Calculated properties

Within r2SCAN+rVV10, BaSrAuP [F-43m, No. 216] is found to have a volume per atom of 28 Å³/atom.
Ti2RhPtIn2 [P-6m2, No. 187] was studied in r2SCAN, where its volume per atom equals 17 Å³/atom.
MgYAlPb2 [P3m1, No. 156] was studied in HSE03, where its volume per atom equals 27 Å³/atom.
Hf3Pt2Au [P4/mmm, No. 123] was studied in OFR2, where its volume per atom equals 18 Å³/atom.
Within PBEsol, In2Sc3P4N [Cm, No. 8] is found to have a volume per atom of 18 Å³/atom.
L12 Ni3Sn [Pm-3m] (+1.6% uniaxial strain along [001]) was studied in PBEsol, where its volume per atom equals 12 Å³/atom. In the lab, unstrained Ni3Sn (Pm-3m) shows a volume of 13.03 Å³/atom (diffraction).
Zr3S2Se4 [P-3m1, No. 164] (+2% biaxial strain in the (0001) plane) was studied in SCAN+rVV10, where its volume per atom equals 26 Å³/atom.
HfMoSn2S8 [C2/m, No. 12] (+1.5% biaxial strain in the (010) plane) was studied in r2SCAN+SOC, where its volume per atom equals 24 Å³/atom.
Within PBEsol, Ti8FeRuPd2 [I4/mmm] is found to have a volume per atom of 15 Å³/atom.
Within r2SCAN+D3(BJ), CaAgSeBr [R-3m, No. 166] is found to have a volume per atom of 26 Å³/atom.
Within MACE-MPA-0 (machine-learned potential), Sc2WC2 [C2/c] is found to have a volume per atom of 14 Å³/atom.
ordered Ba0.5Sr0.5GeO3 [Fm-3m, No. 225] was studied in r2SCAN, where its volume per atom equals 12 Å³/atom.
Sn3ZnSe4 [Amm2] was studied in vdW-DF2, where its volume per atom equals 31 Å³/atom.
Within PET-OMAD-S (machine-learned potential), Zr3NiN [Cmcm, No. 63] is found to have a volume per atom of 16 Å³/atom.
ZnSiN2 [I-42d] (at 15 GPa) was studied in mBEEF, where its volume per atom equals 10 Å³/atom.
Within optB88-vdW, LaOsSi3 [I4mm] (-3% biaxial strain in the (001) plane) is found to have a volume per atom of 18 Å³/atom.
δ′-NbN (-1.5% uniaxial strain along [1-100]) was studied in LDA, where its volume per atom equals 10 Å³/atom. When unstrained NbN (P63/mmc) is measured, the volume is 10.55 Å³/atom (diffraction).
Within HSE06, Y2InAlS6 [R3] is found to have a volume per atom of 22 Å³/atom.
CaMgAg [I4mm, No. 107] was studied in HSE12s, where its volume per atom equals 25 Å³/atom.
Within LDA, Y2Zn2Te [P-6m2, No. 187] is found to have a volume per atom of 23 Å³/atom.
ordered Ba0.25Sr0.5Ca0.25S [Cmmm, No. 65] was studied in PBEsol, where its volume per atom equals 27 Å³/atom.
Within r2SCAN, ε-TiO (+4.5% biaxial strain in the (0001) plane) is found to have a volume per atom of 11 Å³/atom. Measurements on unstrained TiO (Fm-3m) find a volume of 9.89 Å³/atom (diffraction).
Within SevenNet-l3i5 (machine-learned potential), ordered Zr0.25Ti0.75Si [Pm, No. 6] is found to have a volume per atom of 16 Å³/atom.
Within PBEsol, Hf4V3MoGa4 [I-42m] is found to have a volume per atom of 17 Å³/atom.